| Compound | Space group | System | Theory | Remark | Result | expt. |
|---|---|---|---|---|---|---|
| ordered Zn0.5Cd0.5Te | P-4m2 | +1.5% [110] uniaxial strain | DFT (PBEsol) | - | harmonic mean of the directional hole effective masses 0.161 m0; E_strained − E_unstrained 0.656 meV atom⁻¹; uniaxial normal stress (compression negative) 0.495 GPa | - |
| C3I3N3 | R-3c | at p = 3 GPa | rVV10 | - | harmonic mean of the directional hole effective masses 1.557 m0 | - |
| C3HClTe3 | P21/c | at p = 6 GPa | r²SCAN+D3(BJ) | doubtful | harmonic mean of the directional hole effective masses 1.397 m0 | - |
| Sb2SSe2 | R3m | - | DFT (LDA) | doubtful | harmonic mean of the directional hole effective masses 1.688 m0 | - |
| H4MnAs3NS6 | R3 | +1.5% biaxial strain parallel to (0001) | DFT (PBEsol) | doubtful | harmonic mean of the directional hole effective masses 1.329 m0 | - |
| 2H-WS2 | - | shear strain of +3.6% between the [11-20] and [1-100] directions | r²SCAN+rVV10 | - | harmonic mean of the directional hole effective masses 0.698 m0 | WS2 (single layer, P63/mmc): hole mass 0.39 m_e (monolayer, film, 300 K, parabolic fit of ARPES bands) |
| B7N2P3As2 | R3m | - | DFT (r2SCAN) | doubtful: the gap is so narrow that the bands may be inverted | harmonic mean of the directional hole effective masses 0.340 m0 | - |
| Mg3Be2Se2Te3 | R3m | +2% biaxial strain parallel to (0001) | SCAN+rVV10 | - | harmonic mean of the directional hole effective masses 0.490 m0; E_strained − E_unstrained 5.660 meV atom⁻¹; mean in-plane normal stress in the tension-positive convention 1.683 GPa | - |